hexagonal Pt$_2$Si (No. 194), at 10 GPa / PBE / a-axis lattice constant 4.074 Å / crystallographic density D$_x$ 16.06 g/cc / mean NN distance 2.499 Å / average first-shell bond length around the Pt site 2.774 Å; vs experimental value: Pt2Si (α, ZrH2 type, I4/mmm) at ambient pressure: density 15.196 g/cm³ (at 34 at.% Si, X-ray density)
α-PbO2-type TiO$_2$, -2% biaxial strain in the (100) plane / LDA / a-axis lattice constant 4.607 Å / lattice constant b 5.337 Å / unit-cell parameter c 4.756 Å / crystallographic density D$_x$ 4.536 g/cc / mean NN distance 1.855 Å / smallest first-neighbour distance of oxygen 1.855 Å; vs experimental value: TiO2 (Pbcn): a = 4.531, b = 5.501, c = 4.906 Å (powder, on the paper's own axes); unstrained TiO2 (srilankite, Pbcn): density 4.37 g/cm³
rhombohedral CuAlAsCl (No. 160) / PBEsol / a-axis lattice constant 3.954 Å / unit-cell parameter c 18.85 Å / crystallographic density D$_x$ 3.921 g/cc / mean NN distance 2.327 Å / smallest first-neighbour distance of aluminum 2.347 Å / distance from Al to its farthest first-shell neighbor 2.397 Å
orthorhombic Ru$_2$Br$_3$I$_3$ (No. 38) / PBE+D3(BJ) / a-axis lattice constant 5.974 Å / lattice constant b 11.50 Å / unit-cell parameter c 6.684 Å / crystallographic density D$_x$ 5.948 g/cc / mean NN distance 2.583 Å / smallest first-neighbour distance of bromine 2.537 Å
tetragonal Cr$_3$MnGaAl (No. 99) / PBEsol / a-axis lattice constant 2.891 Å / unit-cell parameter c 8.546 Å / crystallographic density D$_x$ 7.152 g/cc / mean NN distance 2.418 Å
AlNbO4 (P-4m2) / PBEsol / a-axis lattice constant 3.379 Å / unit-cell parameter c 5.126 Å / crystallographic density D$_x$ 5.219 g/cc / mean NN distance 1.902 Å / smallest first-neighbour distance of niobium 1.901 Å / distance from Nb to its farthest first-shell neighbor 1.901 Å
LuZr (Cm), -1.6% uniaxial strain along [010] / PBEsol / a-axis lattice constant 11.97 Å / lattice constant b 3.242 Å / unit-cell parameter c 11.51 Å / crystallographic density D$_x$ 9.063 g/cc / mean NN distance 3.156 Å / smallest first-neighbour distance of zirconium 3.131 Å
orthorhombic HfTa$_2$NbO$_8$ (No. 44), -0.8% biaxial strain in the (100) plane / r²SCAN / a-axis lattice constant 6.833 Å / lattice constant b 6.883 Å / unit-cell parameter c 6.040 Å / crystallographic density D$_x$ 8.900 g/cc / mean NN distance 2.005 Å / smallest first-neighbour distance of niobium 2.011 Å
trigonal NbMoN$_2$ (No. 164) / PBEsol / a-axis lattice constant 2.867 Å / unit-cell parameter c 5.721 Å / crystallographic density D$_x$ 8.844 g/cc / mean NN distance 2.178 Å
monoclinic Pb$_2$ZrGeN$_4$ (No. 8), at 10 GPa / PBEsol / a-axis lattice constant 9.378 Å / lattice constant b 5.719 Å / unit-cell parameter c 5.309 Å / crystallographic density D$_x$ 8.938 g/cc / mean NN distance 1.965 Å / smallest first-neighbour distance of germanium 1.811 Å
cubic PbTiO$_3$ (No. 221), started as Pm-3m / PBEsol / a-axis lattice constant 3.921 Å / crystallographic density D$_x$ 8.346 g/cc / mean NN distance 2.123 Å / minimum Pb–neighbor distance d$_{min}$ 2.773 Å; vs experimental value: a = 3.97 Å (cubic); PbTiO3 (P4mm): density 7.9 g/cm³ (single crystal)
rhombohedral Cr$_2$Te$_3$ (No. 148), +2.4% uniaxial strain along [0001] / LDA / a-axis lattice constant 6.593 Å / unit-cell parameter c 17.52 Å / crystallographic density D$_x$ 7.356 g/cc / mean NN distance 2.650 Å / smallest first-neighbour distance of tellurium 2.645 Å / distance from Te to its farthest first-shell neighbor 2.669 Å; vs experimental value: unstrained Cr2Te3 (P-31c): density 7 g/cm³
monoclinic SnSi$_5$Ge$_6$ (No. 5), +1% uniaxial strain along [010] / PBEsol / a-axis lattice constant 12.57 Å / lattice constant b 5.699 Å / unit-cell parameter c 7.959 Å / crystallographic density D$_x$ 4.265 g/cc / mean NN distance 2.422 Å / smallest first-neighbour distance of tin 2.591 Å
trigonal Mo$_2$SeTe$_3$ (No. 156) / rev-vdW-DF2 / a-axis lattice constant 3.476 Å / unit-cell parameter c 13.79 Å / crystallographic density D$_x$ 7.524 g/cc / mean NN distance 2.672 Å
monoclinic WMoGe$_2$Si$_2$ (No. 8) / PBE / a-axis lattice constant 8.715 Å / lattice constant b 3.283 Å / unit-cell parameter c 12.74 Å / crystallographic density D$_x$ 9.174 g/cc / mean NN distance 2.633 Å / ∠(a, c) of the conventional cell 107.2 °
rhombohedral VHfCN (No. 160), -1% biaxial strain in the (0001) plane / PBEsol / a-axis lattice constant 3.045 Å / unit-cell parameter c 15.03 Å / crystallographic density D$_x$ 10.54 g/cc / mean NN distance 2.125 Å / smallest first-neighbour distance of hafnium 2.210 Å / distance from Hf to its farthest first-shell neighbor 2.217 Å
Hf4Zr3Sn (Pmm2), -1% uniaxial strain along [010] / PBEsol / a-axis lattice constant 3.205 Å / lattice constant b 9.966 Å / unit-cell parameter c 5.428 Å / crystallographic density D$_x$ 10.60 g/cc / mean NN distance 3.064 Å / smallest first-neighbour distance of hafnium 3.035 Å
Heusler MnCo2Sb (Fm-3m) / PBE / a-axis lattice constant 6.017 Å / crystallographic density D$_x$ 8.979 g/cc / mean NN distance 2.606 Å
hexagonal Ge$_3$Sn$_3$N$_8$ (No. 174) / PBE / a-axis lattice constant 8.516 Å / unit-cell parameter c 3.280 Å / crystallographic density D$_x$ 5.531 g/cc / mean NN distance 1.915 Å
monoclinic TaNbW$_2$ (No. 10) / PBE / a-axis lattice constant 2.803 Å / lattice constant b 4.570 Å / unit-cell parameter c 5.381 Å / crystallographic density D$_x$ 15.69 g/cc / mean NN distance 2.799 Å
SrAl2HfO6 (Imm2) / PBE / a-axis lattice constant 5.377 Å / lattice constant b 7.509 Å / unit-cell parameter c 5.250 Å / crystallographic density D$_x$ 6.519 g/cc / mean NN distance 1.971 Å / smallest first-neighbour distance of aluminum 1.848 Å
orthorhombic TiWO$_5$ (No. 25), -0.8% uniaxial strain along [010] / r²SCAN / a-axis lattice constant 3.822 Å / lattice constant b 12.56 Å / unit-cell parameter c 3.819 Å / crystallographic density D$_x$ 5.644 g/cc / mean NN distance 1.813 Å / smallest first-neighbour distance of titanium 1.737 Å
orthorhombic GeF$_2$ (No. 62) / rev-vdW-DF2 / a-axis lattice constant 8.338 Å / lattice constant b 5.310 Å / unit-cell parameter c 4.328 Å / crystallographic density D$_x$ 3.835 g/cc / mean NN distance 1.904 Å / smallest first-neighbour distance of fluorine 1.859 Å; vs experimental value: GeF2 (orthorhombic, P212121): density 3.64 g/cm³ (298 K)
hexagonal SnSSe (No. 186) / PBE+D3(BJ) / a-axis lattice constant 3.754 Å / unit-cell parameter c 11.78 Å / crystallographic density D$_x$ 5.308 g/cc / mean NN distance 2.643 Å / smallest first-neighbour distance of tin 2.614 Å / distance from Sn to its farthest first-shell neighbor 2.702 Å
monoclinic BaPdZnAs$_2$ (No. 12), +2.4% biaxial strain in the (001) plane / PBE / a-axis lattice constant 13.33 Å / lattice constant b 4.398 Å / unit-cell parameter c 8.552 Å / crystallographic density D$_x$ 6.493 g/cc / mean NN distance 2.739 Å / smallest first-neighbour distance of arsenic 2.530 Å
rhombohedral CdCl$_2$ (No. 166), +2% biaxial strain in the (0001) plane / PBE+D3(BJ) / a-axis lattice constant 3.934 Å / unit-cell parameter c 17.22 Å / crystallographic density D$_x$ 3.957 g/cc / mean NN distance 2.668 Å / smallest first-neighbour distance of cadmium 2.668 Å / distance from Cd to its farthest first-shell neighbor 2.668 Å; vs experimental value: unstrained CdCl2 (CdCl2 type, R-3m): a = 3.85, c = 17.46 Å; unstrained CdCl2 (R-3m): density 4.08 g/cm³
monoclinic Ag$_4$Mn$_3$NiO$_8$ (No. 12) / PBE+U / a-axis lattice constant 10.67 Å / lattice constant b 6.013 Å / unit-cell parameter c 6.439 Å / ∠(a, c) of the conventional cell 113.3 °
orthorhombic Cd$_2$ZnS$_3$ (No. 44), at 6 GPa / PBE / a-axis lattice constant 3.930 Å / lattice constant b 11.90 Å / unit-cell parameter c 5.648 Å / crystallographic density D$_x$ 4.859 g/cc / mean NN distance 2.364 Å / smallest first-neighbour distance of zinc 2.293 Å
CrVO4-type PVO4 (Cmcm), -1.2% uniaxial strain along [100] / PBE (remark: not the ground state) / a-axis lattice constant 5.197 Å / lattice constant b 7.930 Å / unit-cell parameter c 6.457 Å / crystallographic density D$_x$ 3.642 g/cc / mean NN distance 1.614 Å / smallest first-neighbour distance of vanadium 1.932 Å; vs experimental value: PVO4 (Cmcm): a = 5.232, b = 7.774, c = 6.285 Å (diffraction, on the paper's own axes)
HgZnTe2 (R3m), +2.4% biaxial strain in the (0001) plane / PBEsol / a-axis lattice constant 4.554 Å / unit-cell parameter c 21.47 Å / crystallographic density D$_x$ 6.731 g/cc / mean NN distance 2.699 Å / smallest first-neighbour distance of tellurium 2.629 Å / distance from Te to its farthest first-shell neighbor 2.811 Å
GaAl2P2As (P3m1) / PBE / a-axis lattice constant 3.946 Å / unit-cell parameter c 9.673 Å / crystallographic density D$_x$ 3.317 g/cc / mean NN distance 2.398 Å
rhombohedral Sb, +2.25% biaxial strain in the (0001) plane / PBEsol / a-axis lattice constant 4.422 Å / unit-cell parameter c 10.78 Å / crystallographic density D$_x$ 6.645 g/cc / mean NN distance 2.960 Å / smallest first-neighbour distance of antimony 2.960 Å / distance from Sb to its farthest first-shell neighbor 3.303 Å; vs experimental value: unstrained Sb (rhombohedral, R-3m): a = 4.307, c = 11.273 Å (hexagonal axes); unstrained Sb (α, R-3m): density 6697 kg/m³ (298 K)